| Crystal | Space group | lab value | Functional | Result |
|---|---|---|---|---|
| YMnS3 | Pnma | - | HSE06 | theoretical direct band gap 0.44 eV |
| UO₂Br | Cmcm | - | HSE06 | theoretical direct band gap 2.97 eV |
| KCoZrS3 | P21/m | - | HSE06 | theoretical direct band gap 1.16 eV |
| Cs₂CO₃ | Pnma | - | r²SCAN | theoretical direct band gap 3.69 eV |
| K₂NaRhF₆ | Fm3̄m | - | HSE06 | theoretical direct band gap 4.54 eV; theoretical E_g^SOC 4.45 eV |
| AgMoCl₄ | C2/c | - | HSE06 | theoretical direct band gap 3.10 eV |
| Cs₂AgBr₃Cl | Amm2 | - | HSE06 | theoretical direct band gap 1.42 eV |
| C₆H₁₈Cl₂N₁₈NiO₄ | P3 | - | HSE06 | theoretical direct band gap 5.48 eV |
| NaCdP | Pnma | - | HSE06 | theoretical direct band gap 0.86 eV; theoretical E_g^SOC 0.86 eV |
| SiO₂ | P2₁/c | SiO2 (P42/mnm): optical gap = 8.75 eV (single crystal, 290 K, optical absorption threshold); SiO2 (phase not stated): band gap = 9.0 eV (300 K) | HSE06 | theoretical direct band gap 7.57 eV; theoretical E_g^SOC 7.56 eV |
| FeWO4 | Cmmm | - | HSE06 | theoretical direct band gap 1.01 eV |
| MgMn₄Cr₂O₁₂ | C2 | - | HSE06 | theoretical direct band gap 2.90 eV |
| Sr2LaCu2GaO7 | Ima2 | - | HSE06 | theoretical direct band gap 3.15 eV |
| Sr₂TeS | P6₃/mmc | - | HSE06 | theoretical direct band gap 3.08 eV; theoretical E_g^SOC 2.11 eV; theoretical minimum direct band gap with spin-orbit coupling 2.90 eV |
| Eu₃Al₂P₄ | C2/c | - | HSE06 | theoretical direct band gap 0.88 eV |
| Cs₂LiMnO₄ | Cmc2₁ | - | HSE06 | theoretical direct band gap 3.75 eV |